Calculated properties

Crystal & Space group & Case & Method & Remark & Result & measured \\
\hline
Sn8S3Se3Te2 & Pm, No. 6 & +3% uniaxial strain along [100], other dimensions held & rev-vdW-DF2 & - & energy relative to the unstrained cell 2.500 meV/atom; uniaxial stress, positive in tension 0.954 GPa & - \\
ScInN2 & R3m, No. 160 & - & DFT (PBEsol) & without LO-TO splitting & highest zone-center phonon frequency 587 cm⁻¹ & - \\
manganese telluride & P6_3/mmc, No. 194 & +1.5% biaxial strain in the (11-20) plane & DFT-LDA & - & density of states within about 0.2 eV of the Fermi level 0.474 states/eV per atom; mean Fermi velocity 2.850 10⁵ m/s; largest spin moment on one atom 3.559 μB & unstrained MnTe (NiAs type, P63/mmc): ordered moment 5 μB (for Mn) \\
W5Ge3Si7 & Fmm2, No. 42 & - & MACE-MPA-0 (machine-learned potential) & - & volume 14.0 Å³ per atom & - \\
3R graphite (carbon) & - & started as R-3m (form 2) & DFT (r2SCAN) & doubtful: it includes the strain energy of another functional's geometry & energy relative to the R-3m (form 1) structure -2.29 meV/atom & - \\
lithium manganese phosphate & R-3, No. 148 & - & hybrid DFT (HSE06) & not the ground state & computed band gap 5.07 eV & - \\
Be2RbBO3F2 & R32, No. 155 & - & HSE06@PBE & - & computed band gap 7.66 eV & optical gap 8.18 eV (UV absorption edge) \\
NbFeSe4 & P2/m, No. 10 & at 2 GPa & DFT (PBEsol) & - & net magnetic moment 0.00 μB per atom & - \\
CdSnO2 & Cm, No. 8 & on the lattice of SnGeO2 & DFT-LDA & - & hole mass (harmonic mean over directions) 0.871 m_e & - \\
zirconium disulfide & Pca2_1, No. 29 & -1.5% uniaxial strain along [100] & DFT (PBEsol) & - & computed band gap 0.83 eV & unstrained ZrS2 (phase not stated): band gap 1.68 eV (single crystal, 298 K, indirect, E perpendicular to c, optical transmission) \\
K3Mo2O7I & P63/mmc & - & TPSS & doubtful: it includes the strain energy of another functional's geometry & formation energy -1.95 eV per atom & - \\
Sc2GeHfO6 & R-3, No. 148 & at 3 GPa & DFT (r2SCAN) & - & mean electron effective mass 1.26 electron masses & - \\
Li3Bi & Fm-3m & on the lattice of Li3Zn & DFT (PBEsol) & - & mean distance to the nearest neighbour 2.741 Å; mean distance from the Bi site to its 8 nearest neighbours 2.741 Å & - \\
germanium selenide & P6_3/mmc, No. 194 & - & rev-vdW-DF2 & - & density of states within about 0.4 eV of the Fermi level 0.151 states/eV per atom; energy relative to the rocksalt structure 71.10 meV/atom & - \\
NbRuSr2O6 & P4/mmm, No. 123 & - & DFT-LDA & - & net magnetic moment 0.10 μB per atom & - \\
Sn7Si & Cm, No. 8 & - & DFT (PBEsol) & - & volume 32.7 Å³ per atom & - \\